DFT results

C54 titanium disilicide (Fddd); LAK; volume 14.1 Å³/atom; vs experiment: volume = 14.14 Å³/atom (diffraction)
ordered Hf0.5Zr0.5Se2, two-dimensional structure; HSEsol; ionization energy 6.01 eV
CdMnSe2 (Pm), under biaxial strain of +1% in the (100) plane; r2SCAN; longest distance from Cd to its first shell of neighbours 2.670 Å; strain normal to the (100) plane -0.900 %
ordered Ta0.5Nb0.5Ru (I4/mmm), at 2.5 GPa; PET-MAD-S 1.6 (machine-learned potential) (remark: doubtful: it relaxed to a cell whose proportions differ from the given one's by over 8%); volume 15.6 Å³/atom
BaSrHgAs2 (P3m1), uniaxial [1-100] strain of +3%; PBEsol; lattice constant a 4.696 Å; lattice constant c 8.017 Å; density 6.373 g/cm³; mean distance to the nearest neighbour 2.998 Å; shortest distance from Sr to its first shell of neighbours 3.047 Å; longest distance from Sr to its first shell of neighbours 3.736 Å
RbRu2O6 (Fd-3m); PET-OMat-S (machine-learned potential); shear modulus (Hill average) 74.15 GPa; Young's modulus (Hill average) 183.3 GPa; elastic constant C11 203.1 GPa; elastic constant C12 71.92 GPa; elastic constant C44 80.47 GPa; Poisson's ratio (Hill average) 0.236
rock-salt scandium(III) nitride (Fm-3m); PBE (remark: without LO-TO splitting); highest zone-center phonon frequency 290 cm-1; vs experiment: ScN (Fm-3m): highest zone-centre phonon = 340.7 cm⁻¹ (film, spectroscopic ellipsometry)
HfPtS2Se2 (P2/m), [001], [010] shear strain component = +3.38%; HSE03; calculated band gap 0.83 eV